Simulation summary

Within EAM (force field), the rhombohedral AlCu (10-10) surface (R-3m, no. 166) (5.6 Å thick) is found to have an E_surf of 1.4 J m⁻².
Within DFT-PBE, monoclinic KLiAg6Se4 (Cm, no. 8) is found to have an electronic density of states near the Fermi level (within about 0.4 eV) of 0.064 states/eV per atom.
the monoclinic Nb3Al8 (110) surface (C2/m, no. 12) (10.6 Å thick) was studied in DFT-PBE, where its average nearest-neighbor distance equals 2.707 angstrom, its film thickness (nucleus to nucleus) equals 10.13 angstrom and its shortest interatomic distance equals 2.677 angstrom.
the orthorhombic Mo2CoNi (110) surface (Pmmm, no. 47) (4.3 Å thick) was studied in DFT (LDA), where its E_surf equals 3.0 J m⁻².
An isolated sheet of trigonal In2TeSe (P3m1, no. 156) (2-layer slab) was studied in HSE06@PBE, where its calculated energy gap equals 1.4 eV.
Within DFT-HSE06, orthorhombic Ge5Si (Imm2, no. 44) is found to have a calculated direct band gap of 1.286 eV.
Within PET-OMAD-S+D3(BJ) (machine-learned potential), the orthorhombic Zn3SSe2 (100) surface (Cmc2_1, no. 36) (5.9 Å thick) is found to have an E_surf of 0.7 J m⁻².
The (100) surface of monoclinic AlGaO3 (C2/m) (11.8 Å film) was studied in DFT-PBE (remark: doubtful: it includes the strain energy of another functional's geometry), where its E_surf equals 0.4 J m⁻².
Within LAK, stishovite (silicon(IV) oxide) (P4_2/mnm, no. 136) is found to have a calculated energy gap of 6.6 eV. In experiments on SiO2 (P42/mnm), the optical gap is 8.75 eV (single crystal, 290 K, optical absorption threshold).
Within DFT-PBEsol, orthorhombic InAsSb2Se2Te4 (Imm2, no. 44) is found to have an average nearest-neighbor distance around As (CN = 6) of 2.912 angstrom.
Within DFT-PBEsol, β-disodium disulfide (P6_3/mmc, no. 194) is found to have a cell length a of 4.456 angstrom, a lattice parameter c of 10.05 angstrom, a density ρ of 2.116 g/cm^3, an average nearest-neighbor distance of 2.516 angstrom and a shortest interatomic distance of 2.165 angstrom. Measurements on it find a = 4.494, c = 10.228 Å (β, Li2O2 type, X-ray diffraction) and a density of 2.05 g/cm³ (β, Li2O2 type).
A neutral vacancy on the Hf sublattice (V_Hf) (site 1 of 2) in monoclinic Hf3ZrN4 (Cm, no. 8) (40-site supercell, all Δμ = 0 relative to the elemental phases) was studied in DFT-PBE, where its E_form equals 3.5 eV.